First-principles data

CaNi3 (R-3m) / DFT (PBEsol) / volume: 16.2 Å³/atom
O8SeTe3 (C2), P = 4 GPa / PET-MAD-S 1.6 (machine-learned potential) / volume: 13.5 Å³/atom; vs measured: O8SeTe3 (P-1) at ambient pressure: volume 14.64 Å³/atom (diffraction)
Nb4W (I4/m), (001) biaxial strain, ε = +1.5% / HSE06 hybrid DFT / volume: 17.5 Å³/atom
Ta3Pd (Cmmm) / TM / volume: 17.0 Å³/atom